## CdHgSeTe in Pmm2, No. 25
r2SCAN results
remark: without LO-TO splitting
top zone-centre optical mode: 168 cm⁻¹

## SiGe in Ama2, No. 40, -0.8% [100] uniaxial strain
Tersoff (force field) results
remark: without LO-TO splitting
top zone-centre optical mode: 503 cm⁻¹
measured: Si0.5Ge0.5 (diamond-type random alloy, Fd-3m): highest zone-centre phonon = 490 cm⁻¹ (film, 300 K, Raman scattering)

## In2KCl3 in Immm, No. 71
LDA results
remark: without LO-TO splitting
top zone-centre optical mode: 160 cm⁻¹

## HgCdSTe in P3m1
LDA results
remark: without LO-TO splitting
top zone-centre optical mode: 263 cm⁻¹